First-principles data

1. O<sub>9</sub>Sc<sub>4</sub>Y<sub>2</sub> in R3, rhombohedral: MACE-MPA-0 (machine-learned potential) enthalpy of formation -3.60 eV atom⁻¹
2. Hg<sub>4</sub>SSe<sub>3</sub> in Cm, monoclinic: MACE-MPA-0 (machine-learned potential) enthalpy of formation -0.19 eV atom⁻¹
3. Mg<sub>6</sub>S<sub>3</sub>Se<sub>2</sub>Te in Cm, monoclinic: r2SCAN (remark: doubtful: it includes the strain energy of another functional's geometry) enthalpy of formation -1.47 eV atom⁻¹
4. GaInO<sub>6</sub>Sn<sub>2</sub> in R3, rhombohedral: PBE enthalpy of formation -1.44 eV atom⁻¹
5. CdCo<sub>2</sub>O<sub>4</sub>Zn in Cm, monoclinic: PBE (remark: not the ground state) enthalpy of formation -0.87 eV atom⁻¹
6. Hg<sub>2</sub>N<sub>2</sub>Zn in I4/mmm, tetragonal: PET-MAD-S 1.6 (machine-learned potential) enthalpy of formation 0.84 eV atom⁻¹
7. hexagonal B<sub>2</sub>Re: PET-OMat-S (machine-learned potential) enthalpy of formation -0.42 eV atom⁻¹
8. In2Al3P4As in R3m: LAK (remark: doubtful: it includes the strain energy of another functional's geometry) enthalpy of formation -0.58 eV atom⁻¹
9. AlLaO<sub>6</sub>Ti<sub>2</sub> in Pmn2<sub>1</sub>, orthorhombic: r2SCAN enthalpy of formation -3.23 eV atom⁻¹
10. As<sub>2</sub>H<sub>2</sub>O<sub>10</sub>PbRu<sub>2</sub> in C2/m, monoclinic: LDA (remark: not the ground state; doubtful: it includes the strain energy of another functional's geometry) enthalpy of formation -1.25 eV atom⁻¹
11. HfN<sub>2</sub>Ti in C2/m, monoclinic: LAK (remark: doubtful: it includes the strain energy of another functional's geometry) enthalpy of formation -1.81 eV atom⁻¹
12. Pt<sub>3</sub>Se<sub>4</sub>Te<sub>2</sub> in P-3m1, trigonal, P-3m1 site ordering, fraction of unlike pairs = 67%: PBE+D3(BJ) enthalpy of formation -0.37 eV atom⁻¹
13. AlAuGa in F-43m, cubic: PBEsol enthalpy of formation -0.35 eV atom⁻¹
14. Al<sub>5</sub>Nb in P6<sub>3</sub>22, hexagonal: rSCAN enthalpy of formation -0.24 eV atom⁻¹
15. PbGeSe3 in R3m: rev-vdW-DF2 enthalpy of formation -0.22 eV atom⁻¹
16. Ag<sub>3</sub>Pd<sub>3</sub>Sn<sub>2</sub> in Pmm2, orthorhombic: r2SCAN (remark: doubtful: it includes the strain energy of another functional's geometry) enthalpy of formation -0.22 eV atom⁻¹
17. S<sub>3</sub>Te<sub>2</sub>Zn<sub>5</sub> in R3m, rhombohedral: PBE enthalpy of formation -0.60 eV atom⁻¹
18. Al<sub>2</sub>CoNi in P4/mmm, tetragonal: AM05 enthalpy of formation -0.64 eV atom⁻¹
19. AlGaN<sub>2</sub> in Cm, monoclinic: optB88-vdW (remark: doubtful: it includes the strain energy of another functional's geometry) enthalpy of formation -1.14 eV atom⁻¹
20. O<sub>2</sub>Ti-B: PBEsol enthalpy of formation -3.15 eV atom⁻¹; vs expt.: O2Ti (phase not stated): formation enthalpy -944.7 kJ/mol (298 K)
21. HgO<sub>6</sub>SW in P-42<sub>1</sub>m, tetragonal: r2SCAN+rVV10 (remark: doubtful: it includes the strain energy of another functional's geometry) enthalpy of formation -1.34 eV atom⁻¹
22. AlBi2FeO6 in R3, no. 146: PBE enthalpy of formation -1.63 eV atom⁻¹
23. C<sub>2</sub>Ge<sub>2</sub>Si<sub>3</sub>Ta in P3m1, trigonal: rev-vdW-DF2 enthalpy of formation 0.18 eV atom⁻¹
24. CHfN<sub>5</sub>V<sub>5</sub> in P3m1, trigonal: PET-OMAD-S (machine-learned potential) enthalpy of formation -1.17 eV atom⁻¹
25. Cu<sub>2</sub>O<sub>11</sub>V<sub>4</sub> in C2/m, monoclinic: PBE+U enthalpy of formation -1.98 eV atom⁻¹
26. PtSb in F-43m, cubic: LAK enthalpy of formation -0.36 eV atom⁻¹; vs expt.: PtSb (P63/mmc): formation enthalpy -105 kJ/mol (298.15 K, direct synthesis calorimetry)
27. CdGaInO<sub>4</sub> in R3m, rhombohedral: MACE-MPA-0 (machine-learned potential) enthalpy of formation -1.66 eV atom⁻¹
28. CaO<sub>12</sub>Sn<sub>2</sub>SrTi<sub>4</sub> in I4/mmm, tetragonal: LDA enthalpy of formation -3.02 eV atom⁻¹
29. GaNbO<sub>4</sub> in Cmmm, orthorhombic: PBEsol enthalpy of formation -2.41 eV atom⁻¹
30. cubic CsGeI<sub>3</sub>: PBEsol enthalpy of formation -1.03 eV atom⁻¹
31. Cl<sub>8</sub>Li<sub>6</sub>Mg Suzuki phase: MS2 enthalpy of formation -1.94 eV atom⁻¹
32. Ca<sub>3</sub>Hg<sub>2</sub> in P4/mbm, tetragonal: PET-OMAD-S (machine-learned potential) enthalpy of formation -0.52 eV atom⁻¹; vs expt.: formation enthalpy -239 kJ/mol (298 K, Knudsen effusion mass spectrometry)